Mg4Ag3Au intermetallic [Im-3m, #229], -2.25% biaxial strain in the (001) plane / DFT (r2SCAN) / crystallographic density D_x 7.279 g/cm^3 / mean nearest-neighbour distance 2.841 angstrom / shortest Mg–neighbor distance in the first coordination shell 2.841 angstrom / longest Mg bond length in the first coordination shell 2.841 angstrom / ε_zz (z normal to the (001) plane) 3.346 %
ReS2Se2Ti [P-6m2, #187] / PBE+D3(BJ) / crystallographic density D_x 6.830 g/cm^3 / mean nearest-neighbour distance 2.472 angstrom / cell parameter a 3.307 angstrom / unit-cell parameter c 11.71 angstrom / Re-site bond length averaged over the 6 nearest neighbours 2.516 angstrom
scandium aluminum nitride (Sc2AlN3) [I4/mmm, #139] / DFT-PBE / crystallographic density D_x 4.122 g/cm^3 / mean nearest-neighbour distance 2.102 angstrom / cell parameter a 3.129 angstrom / unit-cell parameter c 13.07 angstrom / Al-site bond length averaged over the 6 nearest neighbours 2.169 angstrom
AlH2ScTe2 [Pmm2, #25] / DFT-PBEsol / crystallographic density D_x 5.413 g/cm^3 / mean nearest-neighbour distance 2.227 angstrom / cell parameter a 3.408 angstrom / unit-cell edge length b 3.934 angstrom / unit-cell parameter c 7.533 angstrom / Al-site bond length averaged over the 2 nearest neighbours 1.821 angstrom
Al5AsN2P2 [Cm, #8] / DFT-PBE / crystallographic density D_x 3.037 g/cm^3 / mean nearest-neighbour distance 2.076 angstrom / cell parameter a 18.81 angstrom / unit-cell edge length b 3.585 angstrom / unit-cell parameter c 5.046 angstrom / angle between the a and c axes of the conventional cell 105.5 deg
lithium lutetium aluminum selenide (LiLu4AlSe8) [F-43m, #216], -2.4% biaxial strain in the (110) plane / DFT-PBEsol / crystallographic density D_x 6.590 g/cm^3 / mean nearest-neighbour distance 2.518 angstrom / shortest Lu–neighbor distance in the first coordination shell 2.689 angstrom / longest Lu bond length in the first coordination shell 2.839 angstrom / ε_zz (z normal to the (110) plane) 2.476 %
hafnium ruthenium vanadium nitride (HfRuVN3) [I4mm, #107] / DFT-PBEsol / crystallographic density D_x 10.24 g/cm^3 / mean nearest-neighbour distance 2.018 angstrom / cell parameter a 3.072 angstrom / unit-cell parameter c 12.81 angstrom / average first-shell bond length around the V site 1.867 angstrom
alpha-Br3CsSn / DFT-PBEsol / crystallographic density D_x 4.218 g/cm^3 / mean nearest-neighbour distance 3.131 angstrom / cell parameter a 5.783 angstrom / Br-site bond length averaged over the 2 nearest neighbours 2.892 angstrom [experimental value: a = 5.803 Å (cubic perovskite, 300 K, powder XRD)]
PdNi3Pt2Si2 [Pm] / DFT-PBEsol / crystallographic density D_x 12.14 g/cm^3 / mean nearest-neighbour distance 2.378 angstrom / cell parameter a 5.164 angstrom / unit-cell edge length b 3.658 angstrom / unit-cell parameter c 5.349 angstrom / angle between the a and c axes of the conventional cell 99.29 deg
polar orthorhombic O2Zr / DFT (r2SCAN) / crystallographic density D_x 5.987 g/cm^3 / mean nearest-neighbour distance 2.068 angstrom / cell parameter a 5.286 angstrom / unit-cell edge length b 5.073 angstrom / unit-cell parameter c 5.098 angstrom / shortest Zr–X distance (X any atom) 2.038 angstrom [experimental value: a = 5.26, b = 5.068, c = 5.077 Å (diffraction, on the paper's own axes); O2Zr (baddeleyite, P21/c): density 5.826 g/cm³]
Cd2YNbO6 [Cc] / DFT (r2SCAN) / crystallographic density D_x 5.649 g/cm^3 / mean nearest-neighbour distance 2.048 angstrom / cell parameter a 12.28 angstrom / unit-cell edge length b 8.229 angstrom / unit-cell parameter c 6.202 angstrom / angle between the a and c axes of the conventional cell 109.4 deg
As3Ga3InP [Amm2, #38] / DFT-PBEsol / crystallographic density D_x 5.153 g/cm^3 / mean nearest-neighbour distance 2.453 angstrom / cell parameter a 4.040 angstrom / unit-cell edge length b 8.085 angstrom / unit-cell parameter c 11.44 angstrom / P-site bond length averaged over the 4 nearest neighbours 2.435 angstrom
GeO2SnTe2 [Cmmm, #65] / DFT-PBE / crystallographic density D_x 6.133 g/cm^3 / mean nearest-neighbour distance 2.385 angstrom / cell parameter a 6.867 angstrom / unit-cell edge length b 11.73 angstrom / unit-cell parameter c 3.216 angstrom / Te-site bond length averaged over the 3 nearest neighbours 3.145 angstrom
orthorhombic GaLaO3 [Pnma, #62] / DFT-PBE / crystallographic density D_x 6.950 g/cm^3 / mean nearest-neighbour distance 2.093 angstrom / cell parameter a 5.594 angstrom / unit-cell edge length b 7.883 angstrom / unit-cell parameter c 5.562 angstrom / Ga-site bond length averaged over the 6 nearest neighbours 2.018 angstrom [experimental value: density 7.208 g/cm³ (perovskite, from unit-cell volume), a = 5.49, b = 7.771, c = 5.523 Å (diffraction, on the paper's own axes)]
sodium bismuth zirconium oxide (NaBiZr2O6) [P4/mmm, #123] / DFT-PBE / crystallographic density D_x 5.974 g/cm^3 / mean nearest-neighbour distance 2.230 angstrom / cell parameter a 4.127 angstrom / unit-cell parameter c 8.331 angstrom / Na-site bond length averaged over the 12 nearest neighbours 3.053 angstrom
CaTiO3 [P4mm] / DFT-PBEsol / crystallographic density D_x 3.881 g/cm^3 / mean nearest-neighbour distance 1.975 angstrom / cell parameter a 3.813 angstrom / unit-cell parameter c 4.002 angstrom / Ca-site bond length averaged over the 12 nearest neighbours 2.767 angstrom [experimental value: CaTiO3 (perovskite, Pnma): density 4 g/cm³ (approximate)]
Te [P3121, #152], at 4 GPa / DFT-PBEsol / crystallographic density D_x 7.284 g/cm^3 / mean nearest-neighbour distance 2.910 angstrom / shortest Te–X distance (X any atom) 2.910 angstrom [experimental value: Te (hexagonal chains, P3121) at ambient pressure: density 6.25 g/cm³ (298 K)]
VWSe4 [P-6m2] / rev-vdW-DF2 / crystallographic density D_x 7.499 g/cm^3 / mean nearest-neighbour distance 2.518 angstrom / cell parameter a 3.310 angstrom / unit-cell parameter c 12.86 angstrom / W-site bond length averaged over the 6 nearest neighbours 2.546 angstrom
barium aluminum tin oxide (BaAl2SnO6) [R3, #146] / DFT-PBE / crystallographic density D_x 5.757 g/cm^3 / mean nearest-neighbour distance 2.002 angstrom / cell parameter a 5.378 angstrom / unit-cell parameter c 14.02 angstrom / Ba-site bond length averaged over the 6 nearest neighbours 2.658 angstrom
NaCl-type GdS, -1.5% biaxial strain in the (11-20) plane / DFT-PBEsol / crystallographic density D_x 7.615 g/cm^3 / mean nearest-neighbour distance 2.719 angstrom / shortest Gd–neighbor distance in the first coordination shell 2.719 angstrom / longest Gd bond length in the first coordination shell 2.756 angstrom / ε_zz (z normal to the (11-20) plane) 1.123 % [experimental value: unstrained GdS (cubic, Fm-3m): density 7.26 g/cm³]
C3Si2Ta [P3m1, #156] / DFT-PBEsol / crystallographic density D_x 6.526 g/cm^3 / mean nearest-neighbour distance 1.931 angstrom / cell parameter a 3.160 angstrom / unit-cell parameter c 16.08 angstrom / Ta-site bond length averaged over the 4 nearest neighbours 2.065 angstrom
scandium yttrium aluminum nitride (Sc2YAl2N5) [R-3m, #166] / DFT-PBEsol / crystallographic density D_x 4.724 g/cm^3 / mean nearest-neighbour distance 2.172 angstrom / cell parameter a 3.123 angstrom / unit-cell parameter c 37.80 angstrom / Y-site bond length averaged over the 6 nearest neighbours 2.323 angstrom
thallium chloride (TlCl) [Fm-3m, #225] / DFT-PBE / crystallographic density D_x 5.731 g/cm^3 / mean nearest-neighbour distance 3.263 angstrom / cell parameter a 6.526 angstrom / Tl-site bond length averaged over the 6 nearest neighbours 3.263 angstrom [experimental value: density 6.37 g/cm³ (NaCl structure); TlCl (Fm-3m): a = 6.3 Å (film)]
beta-AgLi [Pm-3m, #221] / DFT-PBEsol (remark: doubtful) / crystallographic density D_x 6.342 g/cm^3 [experimental value: density 5.99 g/cm³ (CsCl type)]
barium strontium hafnium oxide (BaSrHf2O6) [Fm-3m, #225], +1.5% biaxial strain in the (001) plane / DFT-PBEsol / crystallographic density D_x 7.780 g/cm^3 / mean nearest-neighbour distance 2.248 angstrom / shortest Sr–neighbor distance in the first coordination shell 2.936 angstrom / longest Sr bond length in the first coordination shell 2.967 angstrom / ε_zz (z normal to the (001) plane) -0.641 %
sodium silver oxide (NaAgO) [I4/mmm, #139] / DFT-PBE / crystallographic density D_x 4.551 g/cm^3 / mean nearest-neighbour distance 2.176 angstrom / cell parameter a 9.557 angstrom / unit-cell parameter c 4.693 angstrom / Na-site bond length averaged over the 4 nearest neighbours 2.380 angstrom [experimental value: a = 9.52, c = 4.617 Å]
In4AlP3As2 [R3m] / DFT-PBEsol / crystallographic density D_x 4.763 g/cm^3 / mean nearest-neighbour distance 2.522 angstrom / cell parameter a 4.153 angstrom / unit-cell parameter c 51.04 angstrom / Al-site bond length averaged over the 4 nearest neighbours 2.475 angstrom
GeS [Cmcm, #63] / rev-vdW-DF2 / crystallographic density D_x 4.308 g/cm^3 / mean nearest-neighbour distance 2.387 angstrom / cell parameter a 3.867 angstrom / unit-cell edge length b 10.80 angstrom / unit-cell parameter c 3.866 angstrom / shortest Ge–X distance (X any atom) 2.387 angstrom [experimental value: GeS (amorphous): density 3.31 g/cm³]
ScNbMnCo [P4mm] / DFT-PBEsol / crystallographic density D_x 7.319 g/cm^3 / mean nearest-neighbour distance 2.604 angstrom / cell parameter a 3.052 angstrom / unit-cell parameter c 6.131 angstrom / Nb-site bond length averaged over the 8 nearest neighbours 2.583 angstrom
simple cubic Si / DFT (r2SCAN) / crystallographic density D_x 2.893 g/cm^3 / mean nearest-neighbour distance 2.526 angstrom / cell parameter a 2.526 angstrom / Si-site bond length averaged over the 6 nearest neighbours 2.526 angstrom [experimental value: Si (cubic, Fd-3m): density 2.33 g/cm³ (298 K)]
BaO6ScSrTa [P4/nmm, #129] / DFT-PBEsol / crystallographic density D_x 6.787 g/cm^3 / mean nearest-neighbour distance 2.158 angstrom / cell parameter a 5.741 angstrom / unit-cell parameter c 8.118 angstrom
Bi [P4/nmm, #129] / DFT-PBEsol / crystallographic density D_x 10.41 g/cm^3 / mean nearest-neighbour distance 3.227 angstrom / cell parameter a 4.545 angstrom / unit-cell parameter c 3.228 angstrom / shortest Bi–X distance (X any atom) 3.227 angstrom [experimental value: Bi (rhombohedral, R-3m): density 9.8 g/cm³ (298 K)]